Calculated properties

- monoclinic NbCl3Br (space group C2/m): r2SCAN+D3(BJ) calculated largest energy gap near the Fermi level 1.226 eV, calculated HOMO-LUMO energy gap ΔE_HL 1.226 eV
- keatite (SiO2) (space group P43212), Zn substituting for Si (site 1 of 2), 1 in 12: DFT-PBEsol calculated largest energy gap near the Fermi level 4.817 eV, calculated HOMO-LUMO energy gap ΔE_HL 0.131 eV; vs measured: undoped SiO2 (phase not stated): band gap = 8.8 eV
- cubic perovskite SrSiO3, lead-for-strontium substitution (Pb_Sr), 1 in 8: DFT-HSE06 calculated largest energy gap near the Fermi level 4.418 eV, calculated HOMO-LUMO energy gap ΔE_HL 4.418 eV
- Ag2CO3 (space group P21/m): DD-r2SCANH calculated largest energy gap near the Fermi level 2.779 eV, calculated HOMO-LUMO energy gap ΔE_HL 2.779 eV; vs measured: band gap = 2.5 eV (monoclinic)
- delafossite CuInO2 (space group R-3m), Lu substituting for In, 1 in 7: PBEsol0 calculated largest energy gap near the Fermi level 2.632 eV, calculated HOMO-LUMO energy gap ΔE_HL 2.632 eV
- monoclinic InGa4N5 (space group Cm): PBE0-1/3 calculated largest energy gap near the Fermi level 3.657 eV, calculated HOMO-LUMO energy gap ΔE_HL 3.657 eV; vs measured: InGa4N5 (alloy, P63mc): band gap = 2.58 eV (film, 51 nm, band-edge photoluminescence peak)
- monoclinic Sr5CaO6 (space group C2/m), sulfur-for-oxygen substitution (S_O) (site 2 of 2), 1 in 24: DFT-HSE06 calculated largest energy gap near the Fermi level 4.630 eV, calculated HOMO-LUMO energy gap ΔE_HL 4.630 eV
- monoclinic InGaSSe (space group C2/m), germanium-for-gallium substitution (Ge_Ga), 1 in 6: r2SCAN+rVV10 calculated largest energy gap near the Fermi level 0.510 eV, calculated HOMO-LUMO energy gap ΔE_HL 0.100 eV
- monoclinic InGa3Al4As8 (space group Pm), neutral antisite arsenic on the gallium sublattice (As_Ga) (site 2 of 3), 32-atom cell: DFT-HSE06 calculated largest energy gap near the Fermi level 0.206 eV, calculated HOMO-LUMO energy gap ΔE_HL 0.206 eV
- orthorhombic TiVO4 (space group Pca21): DFT-HSE06 (remark: doubtful: the cells may differ in a second way, such as a distortion that only some of them made, so their differences needn't come from the stated change) calculated largest energy gap near the Fermi level 2.442 eV, calculated HOMO-LUMO energy gap ΔE_HL 2.442 eV
- double perovskite Sr2AlNbO6, indium-for-strontium substitution (In_Sr), 1 in 8: AM05 calculated largest energy gap near the Fermi level 1.475 eV, calculated HOMO-LUMO energy gap ΔE_HL 0.046 eV
- monoclinic Mg4TiSiO8 (space group C2/m), aluminum-for-silicon substitution (Al_Si), 1 in 4: r2SCAN+D3(BJ)-ATM calculated largest energy gap near the Fermi level 3.096 eV, calculated HOMO-LUMO energy gap ΔE_HL 0.000 eV
- CsIn5S8 (space group C2/m): DFT-PBEsol calculated largest energy gap near the Fermi level 1.369 eV, calculated HOMO-LUMO energy gap ΔE_HL 1.369 eV
- antifluorite Na2Se (space group Fm-3m): GW (G₀W₀@r2SCAN) calculated largest energy gap near the Fermi level 3.887 eV, calculated HOMO-LUMO energy gap ΔE_HL 3.887 eV
- h-BN (space group P63/mmc), Co substituting for B, 1 in 24: DFT-HSE06 calculated largest energy gap near the Fermi level 1.803 eV, calculated HOMO-LUMO energy gap ΔE_HL 1.201 eV, total magnetic moment per cell 2 μB, largest atomic spin magnetic moment 1.878 μB; vs measured: undoped BN (hexagonal, P63/mmc): band gap = 6.4 eV (approximate)
- Rb2CuBr3 (space group Pnma): GAM calculated largest energy gap near the Fermi level 2.043 eV, calculated HOMO-LUMO energy gap ΔE_HL 2.043 eV
- monoclinic InAl7N8 (space group Pm), silicon-for-nitrogen substitution (Si_N) (site 5 of 8), 1 in 16: PBEsol+D3(BJ) calculated largest energy gap near the Fermi level 0.614 eV, calculated HOMO-LUMO energy gap ΔE_HL 0.000 eV
- tetragonal FrKAu4P2 (space group I-4m2): rMGGAC calculated largest energy gap near the Fermi level 1.347 eV, calculated HOMO-LUMO energy gap ΔE_HL 1.347 eV
- monoclinic Ga2Ti2O7 (space group P21/c), zinc-for-gallium substitution (Zn_Ga), 1 in 8: RS-DDH (remark: doubtful) calculated largest energy gap near the Fermi level 3.015 eV
- zircon-type HfSiO4: DFT-HSE06 calculated largest energy gap near the Fermi level 7.154 eV, calculated HOMO-LUMO energy gap ΔE_HL 7.154 eV; vs measured: HfSiO4 (amorphous): band gap = 6.0 eV
- SrCa2PbTe4 (space group P2/m), neutral Sr interstitial, 32-atom cell: r2SCAN+rVV10 calculated largest energy gap near the Fermi level 0.977 eV, calculated HOMO-LUMO energy gap ΔE_HL 0.977 eV
- bridgmanite (MgSiO3) (space group Pnma): GW (G₀W₀@r2SCAN) calculated largest energy gap near the Fermi level 9.193 eV, calculated HOMO-LUMO energy gap ΔE_HL 9.193 eV; vs measured: MgSiO3 (enstatite, Pbca): band gap = 8.8 eV (300 K, normal-incidence specular reflectance)
- orthorhombic Ag2S (space group Cmcm), copper-for-silver substitution (Cu_Ag) (6-fold site), 1 in 16: AM05 calculated largest energy gap near the Fermi level 1.125 eV, calculated HOMO-LUMO energy gap ΔE_HL 1.125 eV; vs measured: undoped Ag2S (α, monoclinic): band gap = 1.0 eV (298 K, approximate value)
- 3R-GaSe: HSEsol calculated largest energy gap near the Fermi level 1.732 eV, calculated HOMO-LUMO energy gap ΔE_HL 1.732 eV; vs measured: band gap = 2.0 eV
- orthorhombic MgAl2O4 (space group Cmcm), sulfur-for-oxygen substitution (S_O) (next to 4 Al), 4.17% S: r2SCAN+rVV10 calculated largest energy gap near the Fermi level 5.383 eV, calculated HOMO-LUMO energy gap ΔE_HL 5.383 eV
- rhombohedral Cd2AlBiO6 (space group R3), neutral cadmium monovacancy (V_Cd) (site 1 of 2), 40-atom cell: r2SCAN0 calculated largest energy gap near the Fermi level 1.543 eV, total magnetic moment per cell 2 μB, largest atomic spin magnetic moment 0.400 μB
- SnSSe (space group P3m1), neutral S-on-Sn antisite (site 3 of 4), 36-atom cell: GW (G₀W₀@PBE) calculated largest energy gap near the Fermi level 1.304 eV, calculated HOMO-LUMO energy gap ΔE_HL 1.304 eV; vs measured: SnSSe (alloy, P-3m1): band gap = 1.59 eV (nanostructure, diffuse reflectance)
- monoclinic Zn3Mo2O9 (space group P21/m), scandium-for-molybdenum substitution (Sc_Mo) (site 2 of 2), 1 in 4: DFT-HSE06 calculated largest energy gap near the Fermi level 1.872 eV, calculated HOMO-LUMO energy gap ΔE_HL 0.348 eV, total magnetic moment per cell 3 μB, largest atomic spin magnetic moment 0.512 μB
- monoclinic AgNCO (space group P21/m), germanium-for-silver substitution (Ge_Ag), 1 in 8: DFT-HSE06 calculated largest energy gap near the Fermi level 1.305 eV, calculated HOMO-LUMO energy gap ΔE_HL 1.053 eV, total magnetic moment per cell 1 μB, largest atomic spin magnetic moment 0.259 μB
- monoclinic TiGaF5 (space group C2/c), chlorine-for-fluorine substitution (Cl_F) (site 3 of 3), 1 in 20: DFT-HSE06 (remark: doubtful: it relaxed to a cell whose proportions differ from the given one's by over 8%) calculated largest energy gap near the Fermi level 2.917 eV, calculated HOMO-LUMO energy gap ΔE_HL 2.917 eV
- MgO, vanadium-for-magnesium substitution, 1 in 27: DFT-PBEsol (remark: doubtful) calculated largest energy gap near the Fermi level 3.680 eV; vs measured: undoped MgO (rocksalt, Fm-3m): band gap = 7.5 eV (direct)
- monoclinic Sn3Ge4Se2Te5 (space group Cm), neutral germanium monovacancy (V_Ge) (site 1 of 4), 42-atom cell: DFT-HSE06 calculated largest energy gap near the Fermi level 0.573 eV, calculated HOMO-LUMO energy gap ΔE_HL 0.000 eV